DFT results

DFT (LDA) gives Cu2CoSnS4 (copper cobalt tin sulphide) (Fmm2) ([010] axis strained uniaxially by +2%) a largest single-site spin moment (m_max) of 1.942 Bohr magnetons.
MACE-MPA-0 (machine-learned potential) predicts that breithauptite (NiSb) (P63/mmc) (-2% biaxial strain in the (0001) plane) has a volume of 17 Å3/atom. Measurements on unstrained NiSb (P63/mmc) find a volume of 17.22 Å³/atom (diffraction).
DFT-r2SCAN gives Co3Pt2Cu3Al8 (Pmm2) ((001) plane strained biaxially by +1.2%) an electronic DOS in a window of about ±0.4 eV centered on the Fermi energy of 0.289 states/eV per atom, a spin polarisation near the Fermi level of -0.48 % and a largest single-site spin moment (m_max) of 0.929 Bohr magnetons.
DFT-r2SCAN predicts that Na2Co2Nb4O13 (C2/m) has a largest single-site spin moment (m_max) of 2.680 Bohr magnetons.